[DFT (r2SCAN)] potassium osmium chloride KOsCl6 (#12): formation energy per atom = -1.08 eV per atom
[DFT (r2SCAN)] BaMgPt2Ag2 intermetallic (#65): formation energy per atom = -0.46 eV per atom
[DFT (r2SCAN)] thallium vanadium fluoride TlVF6 (#148): computed band gap = 2.32 eV
[DFT (r2SCAN)] L21 ScCu2Ga: atomic volume = 14.4 Å^3/atom [expt.: volume = 14.59 Å³/atom (diffraction)]
[r²SCAN+U] manganese iron fluoride MnFeF8 (#12), element: Li: V_avg for Li intercalation = 6.68 V, gravimetric capacity when filled with Li = 99 mAh/g
[r²SCAN+rVV10] Cs4K2Ni2O7 (P-1): atomic volume = 20.3 Å^3/atom
[DFT (r2SCAN)] W2TcCo2Si (Cmcm): net magnetic moment μ = 0.00 μ_B/atom
[hybrid DFT (HSE06)] KCuAsO4 (#82): formation energy per atom = -1.35 eV per atom
[hybrid DFT (HSE06)] Lu2BiGaO6 (Cmc21): computed minimum direct energy gap = 4.62 eV
[DFT (PBE)] BaY2NiO5 (Immm): atomic volume = 13.8 Å^3/atom [expt.: volume = 13.63 Å³/atom (294 K, diffraction)]
[r²SCAN+U] LiSrCoO3 (P4/mmm): atomic volume = 11.9 Å^3/atom
[hybrid DFT (HSE06)] ZrGeF6 (#146): computed minimum direct energy gap = 6.34 eV, density ρ = 3.15 g/cm³, formation energy ΔEcp relative to the most competing phases = 54 meV atom⁻¹
[DFT (r2SCAN)] PbBr2 (lead bromide) (#225): atomic volume = 33.4 Å^3/atom [expt.: PbBr2 (Pnma): volume = 30.34 Å³/atom (diffraction)]
[r²SCAN+rVV10] Zn(OH)2 (zinc hydroxide) (#8): atomic volume = 8.8 Å^3/atom [expt.: Zn(OH)2 (P212121): volume = 10.65 Å³/atom (50 K, diffraction)]
[hybrid DFT (HSE06)] Cs7(TeO3)2I3 (#147): computed minimum direct energy gap = 4.97 eV
[DFT (r2SCAN)] iron iridium sulfide FeIrS4 (#14) (remark: the magnetic order is undecided): highest magnetic moment on any atom = 0.35 μ_B, Js = 0.06 T, modulus of the electron spin polarization P(EF) = 55 %, magnetic energy difference ΔE = E_other − EFM (lowest-energy other order) = 3 meV per magnetic atom